With r2SCAN+U, we obtain for NiTiTeO₆ (space group No. 163) a formation energy of -1.86 eV/atom.

With HSE, we obtain for Ba₃Sr₄O₇ (space group No. 71) a formation energy of -2.64 eV/atom.

With r2SCAN+U, we obtain for NaFeF4 (space group P21/c) a formation energy of -2.79 eV/atom.

With r²SCAN, we obtain for CaZrSb (space group No. 129) a formation energy of -0.92 eV/atom.

Calculations on Mn3Co20B6 (space group Fm-3m) with r²SCAN yield a formation energy of -0.13 eV/atom.

Calculations on Ga₂Si₂O₇ (space group No. 14) with r²SCAN yield a formation energy of -2.55 eV/atom.

With r²SCAN, we obtain for Mn₃Fe₂ (space group No. 166) a formation energy of 0.16 eV/atom.

Calculations on Tl₄V₂O₇ (space group No. 164) with r²SCAN yield a formation energy of -1.88 eV/atom.

Calculations on ScCoSn (space group Pnma) (no spin) with r²SCAN yield a formation energy of -0.41 eV/atom.

Calculations on CaPb₃Se₄ (space group No. 65) with r2SCAN+rVV10 yield a formation energy of -1.07 eV/atom.

Calculations on AuGaO2 (space group R-3m) with r²SCAN yield a formation energy of -1.33 eV/atom.

With r²SCAN, we obtain for rhombohedral La₂Ni₇ a formation energy of -0.26 eV/atom. In the lab, La2Ni7 (P63/mmc) shows a formation enthalpy of -216 kJ/mol.

With r²SCAN, we obtain for Ni₄ZnAl₃ (space group No. 47) a formation energy of -0.57 eV/atom.

Calculations on fergusonite LaNbO₄ (space group No. 15) with r²SCAN yield a formation energy of -3.42 eV/atom.

Calculations on Sc5Co (space group Cmcm) with r²SCAN yield a formation energy of -0.05 eV/atom.

Calculations on Co5Ni (space group P-62m) with r²SCAN yield a formation energy of 0.01 eV/atom.

With r²SCAN, we obtain for HfMn₂ (space group No. 194) a formation energy of -0.19 eV/atom. As measured, it has a formation enthalpy of -61 kJ/mol, or -0.21 eV per atom (give or take 0.021, by direct synthesis calorimetry).

Calculations on LiSbSe₂ (space group No. 166) with r²SCAN yield a formation energy of -0.70 eV/atom.

Calculations on ordered MgTe₀.₂₅Se₀.₅S₀.₂₅ (space group No. 115) with r²SCAN yield a formation energy of -1.39 eV/atom.

Calculations on TaCu₂ (space group No. 191) with r²SCAN yield a formation energy of 0.03 eV/atom.

Calculations on A15 V₃Ir with r²SCAN yield a formation energy of -0.56 eV/atom.

With r²SCAN, we obtain for Y₅Zr₃N₈ (space group No. 166) a formation energy of -1.97 eV/atom.

Calculations on Zr₂Mn₄P₃ (space group No. 189) with r²SCAN yield a formation energy of -0.91 eV/atom.

With r²SCAN, we obtain for CaPbTi₂O₆ (space group No. 38) a formation energy of -2.98 eV/atom.